Calculated properties

C5 Ti3 W2 in P-6m2, no. 187 was studied in MACE-MPA-0 (machine-learned potential), where its formation energy equals -0.3 eV/atom.
Within MS-PBEl, Bi1 Cd4 P2 Rb1 in R-3m, no. 166 is found to have a formation energy of -0.1 eV/atom.
Sr3Be3SbAs2H3 in R3 was studied in DFT (r2SCAN), where its directionally averaged hole effective mass (harmonic mean) equals 0.764 mₑ, its highest phonon frequency at q = 0 for the cell used in the calculation equals 1485 cm⁻¹ and its formation energy referenced to the P3m1 phases of SrBeAsH and SrBeSbH equals 8.522 meV atom⁻¹.
Hf1 Ir6 Sc4 Ti1 in C2/m, no. 12 ((100) in-plane biaxial strain of -0.5%) was studied in HSEsol, where its electronic DOS in a window of about ±0.4 eV centered on the Fermi energy equals 0.269 states/eV per atom, its E$_{strain}$ equals 0.980 meV atom⁻¹ and its average in-plane stress (tensile positive) equals -1.988 GPa.
Within PET-OMAD-S (machine-learned potential), K1 Sc1 Se2 in R3m, no. 160 is found to have a volume per atom of 28 Å³ per atom.
Ge2 La1 Pd1 Sn1 in I4mm, no. 107 was studied in DFT (r2SCAN) (remark: without LO-TO splitting), where its highest Γ-point phonon frequency equals 216 cm⁻¹.
Ag$_2$CO$_3$ (silver(I) carbonate) in P2$_1$/m, no. 11 ((010) in-plane biaxial strain of +1.5%) was studied in DFT (r2SCAN), where its volume per atom equals 13 Å³ per atom. In the lab, unstrained Ag2CO3 (P21/m) shows a volume of 12.57 Å³/atom (diffraction).
Within SevenNet-l3i5 (machine-learned potential), Ga2 Ge2 O8 Sr1 in P-3, no. 147 is found to have an isotropic shear modulus μ (Hill approximation) of 29.73 GPa, an E$_{VRH}$ of 79.23 GPa, a C$_{11}$ of 136.1 GPa, a C$_{12}$ of 72.71 GPa, a C$_{13}$ of 46.91 GPa and a C$_{33}$ of 113.0 GPa.
Within DFT-LDA, zinc blende strontia in F-43m, no. 216 is found to have a volume per atom of 21 Å³ per atom. As measured, SrO (Fm-3m) has a volume of 17.19 Å³/atom (298 K, diffraction).
AgGaSe$_2$ (AGSe) in P-4m2, no. 115 was studied in DFT (PBEsol), where its volume per atom equals 24 Å³ per atom. Measurements on AgGaSe2 (I-42d) find a volume of 24.42 Å³/atom (diffraction).
ZrV2C2 in R-3m was studied in DFT (r2SCAN), where its volume per atom equals 12 Å³ per atom.
Within HSE03, trigonal barium disilicide in P-3m1, no. 164 (under 2 GPa pressure) is found to have a volume per atom of 24 Å³ per atom. When BaSi2 (P-3m1) at ambient pressure is measured, the volume is 25.20 Å³/atom (diffraction).
As1 Ga5 P1 Sb3 in R3m, no. 160 ((10-10) in-plane biaxial strain of +1.6%) was studied in DFT (PBEsol), where its lowest optical-branch frequency at the BZ center (negative for an imaginary mode) equals 34.54 cm⁻¹.
Within DFT-LDA, Si1 V2 in I4/mcm, no. 140 is found to have an electronic DOS in a window of about ±0.2 eV centered on the Fermi energy of 1.084 states/eV per atom.
Ge1 Sr1 Te2 in R-3m, no. 166 was studied in hybrid DFT (HSE06), where its electron band mass equals 0.21 mₑ.
CeNiAs in P63/mmc was studied in OFR2, where its net spin moment equals 0.3 μB per atom.